Computed values

| formula | symmetry | case | theory | remark | result | observed |
|---|---|---|---|---|---|---|
| CdZn2O3 | Imm2, no. 44 | biaxially strained by +0.75% in the (001) plane | GGA-PBEsol | - | cell parameter a 3.327 Å; lattice constant b 10.09 Å; unit-cell edge length c 4.672 Å; theoretical density 6.168 g/cm³; average nearest-neighbor distance ⟨d_NN⟩ 2.003 Å; shortest bond length from Zn to its first coordination sphere 1.963 Å | - |
| InGa3O6 | Cm, no. 8 | biaxially strained by +0.5% in the (010) plane | GGA-PBE | - | computed bandgap energy 1.7 eV | In0.5Ga1.5O3 (alloy, monoclinic beta-Ga2O3 type (dominant), C2/m): band gap 4.55 eV (film) |
| Ge5SiP6 | - | nanosheet, +2.4% in-plane biaxial strain | GGA-PBE | - | reciprocal of the direction-averaged inverse hole effective mass 1.534 m0 | - |
| KLiNb2O6 | R3 | - | PBE+D2 | - | computed bandgap energy 4.0 eV | - |
| FeNiH4 | Cmmm, no. 65 | - | optB88-vdW | - | density of states within about 0.2 eV of the Fermi energy 0.553 states/eV per atom; spin polarization around the Fermi energy -67.00 %; highest spin moment of any atom 2.201 Bohr magnetons | - |
| SrCaZn4Bi4 | P2/m | - | GGA-PBEsol | - | theoretical density 7.384 g/cm³; average nearest-neighbor distance ⟨d_NN⟩ 2.866 Å; cell parameter a 7.607 Å; lattice constant b 4.585 Å; unit-cell edge length c 7.902 Å; angle between the a and c axes of the conventional cell 91.25 degrees | - |
| HfSnO4 | Cmmm, no. 65 | - | r²SCAN | - | computed lowest direct band-gap energy E_dir 3.170 eV | - |
| smithsonite (ZnCO3) | R-3c, no. 167 | at a pressure of 5 GPa | GGA-PBEsol | - | computed lowest direct band-gap energy E_dir 4.588 eV | - |
| WMoTe4 | - | sheet | HSE | - | computed bandgap energy 0.0 eV | - |
| In6Se5S | - | nanosheet | r²SCAN | - | cell parameter a 4.011 Å; lattice constant b 20.82 Å; average nearest-neighbor distance ⟨d_NN⟩ 2.620 Å; thickness between the outermost atoms 5.372 Å; shortest bond length from In to its first coordination sphere 2.538 Å; maximum first-shell In–neighbour separation r_max 2.798 Å | - |
| Ba4Hf2ZrTiO12 | I4mm, no. 107 | -1.5% uniaxial strain parallel to [100] | GGA-PBE | - | V/N 14 Å³/atom | - |
| NaLi3H8N4 | C2, no. 5 | - | GGA-PBEsol | without LO-TO splitting | top zone-centre optical mode 3395 cm^-1 | - |
| ScGaAl2N4 | Pm, no. 6 | - | PET-MAD-S 1.6 (machine-learned potential) | - | Voigt–Reuss–Hill shear modulus 88.24 GPa; Young's modulus (Voigt–Reuss–Hill average) 227.8 GPa; VRH Poisson's ratio 0.291; aggregate compressional wave velocity V_P 8.635 km s⁻¹; transverse acoustic velocity v_T in polycrystalline form 4.688 km s⁻¹; Debye temperature from elastic wave velocities 687.6 K | - |
| PdCo | R-3m, no. 166 | - | EAM (force field) | not the ground state | V/N 13 Å³/atom | - |
| HfGeO4 | P-4m2, no. 115 | - | LAK | - | conduction-band effective mass 0.30 m0 | - |
| Hf2Ti2AlN3 | P-3m1, no. 164 | at a pressure of 16 GPa | GGA-PBEsol | - | cell parameter a 3.008 Å; unit-cell edge length c 23.42 Å; theoretical density 9.443 g/cm³; average nearest-neighbor distance ⟨d_NN⟩ 2.192 Å; shortest bond length from Ti to its first coordination sphere 2.044 Å; maximum first-shell Ti–neighbour separation r_max 2.110 Å | - |
| Sn3S5Se | P3m1, no. 156 | - | PET-MAD-S 1.6+D3(BJ) (machine-learned potential) | - | V/N 23 Å³/atom | - |
| NaAuO | Cmme, no. 67 | - | PBE+D4 | - | E_form -0.7 eV atom⁻¹ | - |
| NaAgO | I4/mmm, no. 139 | +2% uniaxial strain parallel to [001] | PET-MAD-S 1.6 (machine-learned potential) | - | V/N 17 Å³/atom | unstrained NaAgO (I4/mmm): volume 17.43 Å³/atom (diffraction) |
| NaSbO2 | P4mm, no. 99 | under biaxial strain of +2% in the (110) plane, other dimensions fixed | GGA-PBEsol | doubtful | average ε_∞ 6.811; mean long-wavelength refractive index 2.610 | - |
| Sr3ReH7 | P6_3/mmc, no. 194 | - | GGA-PBEsol | - | cell parameter a 5.429 Å; unit-cell edge length c 12.90 Å; theoretical density 4.602 g/cm³; average nearest-neighbor distance ⟨d_NN⟩ 2.033 Å; shortest bond length from H to its first coordination sphere 1.793 Å; maximum first-shell H–neighbour separation r_max 2.409 Å | - |
| NaTaS3 | R3c, no. 161 | - | GGA-PBE | - | lowest ω_opt(Γ) (< 0 if imaginary) 56.65 cm^-1 | - |
| Hg4TeSSe2 | Pm, no. 6 | - | Stillinger-Weber (force field) | - | lowest ω_opt(Γ) (< 0 if imaginary) 43.17 cm^-1 | - |
| BeCo | Pm-3m, no. 221 | - | MACE-MPA-0 (machine-learned potential) | without LO-TO splitting | top zone-centre optical mode 447 cm^-1 | - |
| FeIr3 | Pm-3m, no. 221 | - | GGA-PBE | not the ground state | bulk modulus B_0 283 GPa | - |
| HfSiC2 | P63mc | - | PET-OMat-S+D3(BJ) (machine-learned potential) | - | V/N 13 Å³/atom | - |
| InGa2N3 | C222_1, no. 20 | - | GGA-PBEsol | - | conduction-band effective mass 0.09 m0 | - |
| LaYSc2O6 | Fm-3m, no. 225 | fixed LaYAl2O6 cell | GGA-PBEsol | - | reciprocal of the direction-averaged inverse hole effective mass 0.633 m0 | - |
| ZrNbZn2 | Amm2, no. 38 | - | r²SCAN | - | theoretical density 7.475 g/cm³; average nearest-neighbor distance ⟨d_NN⟩ 2.639 Å; cell parameter a 4.059 Å; lattice constant b 3.214 Å; unit-cell edge length c 10.72 Å; Zn-site bond length averaged over the 11 nearest neighbours 2.860 Å | - |
| GeSi3O8 | C2, no. 5 | - | HSE06@PBE | - | computed lowest direct band-gap energy E_dir 6.730 eV | - |
| InAlNSb | R3m, no. 160 | - | SCAN | - | V/N 22 Å³/atom | - |
| Ba2PSbO6 | Fm-3m | - | MACE-MPA-0 (machine-learned potential) | without LO-TO splitting | top zone-centre optical mode 648 cm^-1 | - |